With r²SCAN, we obtain for Ca₄Ni₄Al (space group C2/m, no. 12) (biaxial ε_∥ = +1.5%, (010) plane) an average volume per atom of 21 Å^3/atom.
Measurements on ZnS (zinc blende, F-43m) find a band gap of 3.7 eV. With HSE, we obtain for zinc sulfide (space group P3m1, no. 156) a theoretical minimum direct band gap of 3.413 eV.
Calculations on Cd₃AlGa₂Bi₃Te₃ (space group Cm, no. 8) (ordering with Cm symmetry, 56% of pairs unlike) with r2SCAN+D4 yield an E_form of -0.2 eV per atom.
With HSE, we obtain for ordered ReSi₀.₅Ge₀.₅ (space group P2₁, no. 4) an average volume per atom of 14 Å^3/atom.
With r2SCAN+rVV10, we obtain for Mg3Sc2O6 (space group R3m) an E_form of -3.3 eV per atom.
Calculations on KFeO₃ (space group Pm-3m, no. 221) (parallel (FM) spin order) with r²SCAN yield an average volume per atom of 11 Å^3/atom.
When unstrained C14H12Cl6Si2 (P-1) is measured, the volume is 13.78 Å³/atom (293 K, diffraction). Calculations on C14H12Cl6Si2 (space group P-1) (+0.5% biaxial strain in the (001) plane) with r2SCAN+D3(BJ) yield an average volume per atom of 13 Å^3/atom.
With BEEF-vdW, we obtain for AuAg (space group I4₁/amd, no. 141) (relaxed from the Fddd structure) a B_0 of 95 GPa.
Calculations on C₈H₅ClN₄ (space group P-1, no. 2) (+1% biaxial strain parallel to (001), zero out-of-plane strain) with r2SCAN+D3(BJ) (remark: doubtful: a control may not isolate what it is meant to, or may not be quite as described) yield an electron band mass of 2.38 m₀.
Calculations on MoAu₄ (space group C2/m, no. 12) with GGA-PBEsol yield a unit-cell parameter a of 9.014 Å, a lattice parameter b of 4.088 Å, a c-axis length of 6.360 Å, a crystal density of 17.62 g cm⁻³, a mean distance to the closest neighbouring atom of 2.821 Å and a conventional unit-cell parameter β of 134.7 deg.
Calculations on Nb4Mo2Co7 (space group R3m) (+1.2% biaxial strain in the (0001) plane) with GGA-PBEsol yield a magnetic moment of 0.1 Bohr magnetons per atom.
With PBEsol+D3(BJ), we obtain for a free-standing 2D crystal of Sn₂GeSe₆ (biaxially strained in plane by +1%) a theoretical minimum direct band gap of 0.350 eV.
With GGA-PBEsol, we obtain for ordered W₁.₅Mo₀.₅CuGa₅ (space group P4/mmm, no. 123) (in the unit cell of W₃MoCu₂Al₁₀) a N(E) within ~0.4 eV of E_F of 0.253 states/eV per atom.
With GGA-PBEsol, we obtain for ordered Zn₀.₇₅Hg₀.₂₅Se₀.₅Te₀.₅ (space group Amm2, no. 38) an average volume per atom of 27 Å^3/atom.
Calculations on WPd (space group P4/nmm, no. 129) with HSE yield an E_form of 0.1 eV per atom.
With DFT-LDA, we obtain for Y₆WS₁₂ (space group R-3, no. 148) (biaxial ε_∥ = -2.4%, (0001) plane) a hole effective mass (harmonic mean over directions) of 0.559 m₀.
With rVV10, we obtain for V₂Se₃ (space group C2/m, no. 12) an average volume per atom of 20 Å^3/atom.
Calculations on FeCoNi2 (space group I4/mmm) (+2.4% biaxial strain in the (001) plane) with optPBE-vdW yield a magnetic moment of 1.4 Bohr magnetons per atom.
Calculations on La3Cu7Pd2 (space group R-3m) with PET-OMat-S (machine-learned potential) yield a B_0 of 89 GPa.
Calculations on MgNa₂SiSe₄ (space group I-42m, no. 121) with mBEEF yield an electron band mass of 0.30 m₀.
With MS-B86bl, we obtain for Mg₂Pt₉Ru (space group P4/mmm, no. 123) an average volume per atom of 15 Å^3/atom.
Calculations on Pd₆CoPtNi₄ (space group Amm2, no. 38) with HSE yield a N(E) within ~0.4 eV of E_F of 0.395 states/eV per atom, a spin polarization near E_F of -44.91 % and a largest local spin magnetic moment μ_spin of 2.444 μ_B.
With PET-OMat-S (machine-learned potential), we obtain for Cr₃NiP₄ (space group Cm, no. 8) a B_0 of 141 GPa.
With DFT-LDA, we obtain for Ba2ScBiSn2O9 (space group Cmmm) a hole effective mass (harmonic mean over directions) of 1.381 m₀.